First-principles data

HfZrZn2Ga4 (space group I4/mmm), +1% biaxial strain in the (110) plane by DFT (PBEsol) => N(E) within ~0.2 eV of E_F 0.264 states/eV per atom, E_strained − E_unstrained 2.332 meV per atom, average in-plane stress (σ_xx + σ_yy)/2 (tensile > 0) 2.336 GPa
Nb₂Co₃Cu (space group #166), (101̄0)-plane biaxial strain: +2%, cell clamped out of plane by DFT-LDA => N(E) within ~0.2 eV of E_F 1.492 states/eV per atom
WAl₈ (space group #139) by HSEsol => N(E) within ~0.2 eV of E_F 0.415 states/eV per atom
WRuCu (space group #107), at the lattice parameters of NbRuCu by DFT (PBEsol) => N(E) within ~0.2 eV of E_F 1.107 states/eV per atom, average electron speed at the Fermi level 1.974 10⁵ m/s, degree of spin polarisation around E_F 1.81 %, C11 155.2 GPa, C12 255.2 GPa, C13 162.0 GPa
V₃FeAl₂C₂ (space group #156), under biaxial strain of +1% in the (0001) plane by SOGGA => N(E) within ~0.2 eV of E_F 0.493 states/eV per atom, degree of spin polarisation around E_F -23.66 %, largest single-site spin moment (m_max) 1.567 Bohr magnetons
Pt₂Ag₃ (space group #139), at the lattice parameters of Pt₂Pd₃ by OFR2 => N(E) within ~0.2 eV of E_F 0.409 states/eV per atom
Sr₂PtLi (space group #160), at the lattice parameters of Sr₂PtZn by rMS-RPBEl => N(E) within ~0.2 eV of E_F 0.634 states/eV per atom
Ti₅Si (space group #65), pressurized to 5 GPa by DFT-LDA => N(E) within ~0.2 eV of E_F 1.216 states/eV per atom
SrAg₃Ga (space group #107) by GAM => N(E) within ~0.2 eV of E_F 0.508 states/eV per atom
CoPt6Sn (space group P4/mmm), +2% biaxial strain in the (001) plane by PBEsol+SOC => N(E) within ~0.2 eV of E_F 1.092 states/eV per atom, largest single-site spin moment (m_max) 2.129 Bohr magnetons, largest magnitude of the atomic orbital moment μ_L 0.069 Bohr magnetons
ReO3 (space group P6/mmm) by HSE06 hybrid DFT => N(E) within ~0.2 eV of E_F 0.157 states/eV per atom, average electron speed at the Fermi level 9.068 10⁵ m/s
Ir₅Pt₃ (space group #119) by r2SCAN meta-GGA => N(E) within ~0.2 eV of E_F 1.249 states/eV per atom
Cu₅SnPb (space group #123) by PBEsol+D3 => N(E) within ~0.2 eV of E_F 0.319 states/eV per atom
Ta (space group Im-3m), +3.38% shear strain between [001] and [110] by r2SCAN meta-GGA => N(E) within ~0.2 eV of E_F 1.300 states/eV per atom, average electron speed at the Fermi level 6.028 10⁵ m/s, E_strained − E_unstrained 4.210 meV per atom, shear stress σ_s 2.315 GPa
Cs₄TlBi₃ (space group #25) by SG4 => N(E) within ~0.2 eV of E_F 0.348 states/eV per atom
L10 CoPt (space group P4/mmm), -0.75% biaxial strain in the (001) plane by DFT-LDA => N(E) within ~0.2 eV of E_F 1.167 states/eV per atom, average electron speed at the Fermi level 3.865 10⁵ m/s, degree of spin polarisation around E_F -44.80 %, largest single-site spin moment (m_max) 1.665 Bohr magnetons, average in-plane stress (σ_xx + σ_yy)/2 (tensile > 0) -3.578 GPa [measured: CoPt (P4/mmm): ordered moment 1.7 μB (for Co, on a powder)]
HfTiCu (space group #129) by DFT (PBEsol) => N(E) within ~0.2 eV of E_F 0.614 states/eV per atom
Ni₅In₃ (space group #65), under biaxial strain of +1.6% in the (010) plane by DFT (PBEsol) => N(E) within ~0.2 eV of E_F 0.583 states/eV per atom, E_strained − E_unstrained 4.179 meV per atom, average in-plane stress (σ_xx + σ_yy)/2 (tensile > 0) 2.927 GPa
Nb₂Ga (space group #139), at the lattice parameters of Nb₂Sn by DFT (PBEsol) => N(E) within ~0.2 eV of E_F 1.070 states/eV per atom, average electron speed at the Fermi level 2.521 10⁵ m/s, ν_H 0.308, polycrystalline longitudinal elastic wave velocity v_l 4.625 km/s, transverse wave speed c_T in a polycrystalline solid 2.436 km/s, elastic-constant Debye temperature T_D 305.7 K
Ba₂HfFeO₆ (space group #225) by PBEsol+SOC => N(E) within ~0.2 eV of E_F 0.400 states/eV per atom, largest single-site spin moment (m_max) 1.648 Bohr magnetons, largest magnitude of the atomic orbital moment μ_L 0.053 Bohr magnetons
Cu₃AsTe₄ (space group #121), at the lattice parameters of Cu₃SbTe₄ by r2SCAN meta-GGA => N(E) within ~0.2 eV of E_F 0.384 states/eV per atom
Ti2Cr (space group I4/mmm), +3% biaxial strain in the (001) plane by HSE06 hybrid DFT => N(E) within ~0.2 eV of E_F 0.893 states/eV per atom, average electron speed at the Fermi level 4.007 10⁵ m/s
LuTe (lutetium monotelluride) (space group #187) by DFT (PBEsol) => N(E) within ~0.2 eV of E_F 0.981 states/eV per atom, average electron speed at the Fermi level 3.815 10⁵ m/s
Ti6C (space group P-31m), on the lattice of Sc6C by r2SCAN meta-GGA => N(E) within ~0.2 eV of E_F 1.073 states/eV per atom, C11 30.96 GPa, C12 17.39 GPa, C13 -33.64 GPa, C33 2.53 GPa, C44 18.42 GPa